spinel Yb2CdS4: theory against experiment

### Volume
| source | value | notes |
|---|---|---|
| BEEF-vdW | 25.96 Å³/atom | calculated |
| PBE0 | 24.55 Å³/atom | calculated |
| DFT-PBEsol | 23.83 Å³/atom | calculated |
| DFT (LDA) | 22.99 Å³/atom | calculated |
| AM05 | 24.06 Å³/atom | calculated |
| BLYP | 26.48 Å³/atom | calculated |
| revPBE | 25.85 Å³/atom | calculated |
| DFT-HSE06 | 24.57 Å³/atom | calculated |
| rVV10 | 25.18 Å³/atom | calculated |
| DFT-PBE | 25.1 Å³/atom | calculated |
| B3LYP | 25.51 Å³/atom | calculated |
| DFT-r2SCAN | 24.55 Å³/atom | calculated |
| OFR2 | 23.99 Å³/atom | calculated |
| HSEsol | 23.84 Å³/atom | calculated |
| expt. | 24.24 Å³/atom | diffraction |

### Lattice constant a
| source | value | notes |
|---|---|---|
| BLYP | 11.4 Å | calculated |
| DFT-HSE06 | 11.12 Å | calculated |
| AM05 | 11.04 Å | calculated |
| vdW-DF2 | 11.46 Å | calculated |
| revPBE+D3 | 11.02 Å | calculated |
| PBE0 | 11.12 Å | calculated |
| HSEsol | 11.01 Å | calculated |
| B3LYP | 11.26 Å | calculated |
| DFT-r2SCAN | 11.12 Å | calculated |
| revTPSS | 11.18 Å | calculated |
| DFT (LDA) | 10.88 Å | calculated |
| RPBE | 11.35 Å | calculated |
| DFT-PBEsol | 11.01 Å | calculated |
| DFT-PBE | 11.2 Å | calculated |
| expt. | 11.068 Å | spinel |
| expt. | 11.056 Å | X-ray powder diffraction |
| expt. | 11.04 Å | spinel |
| expt. | 11.055 Å | experimental value from ICSD |

### Band gap
| source | value | notes |
|---|---|---|
| HSEsol | 1.98 eV | calculated |
| vdW-DF3-opt2 | 0.00 eV | calculated |
| AM05 | 0.00 eV | calculated |
| DFT (LDA) | 0.00 eV | calculated |
| PBE0 | 2.81 eV | calculated |
| r2SCAN+D4 | 0.00 eV | calculated |
| RPBE | 0.00 eV | calculated |
| DFT-HSE06 | 2.14 eV | calculated |
| DFT-r2SCAN | 0.00 eV | calculated |
| optB88-vdW | 0.00 eV | calculated |
| DFT-PBE | 0.00 eV | calculated |
| vdW-DF2 | 0.00 eV | calculated |
| vdW-DF-cx | 0.00 eV | calculated |
| DFT-PBEsol | 0.00 eV | calculated |
| expt. | 2.5 eV | spinel |
| expt. | 2.4 eV | powder, 300 K, optical |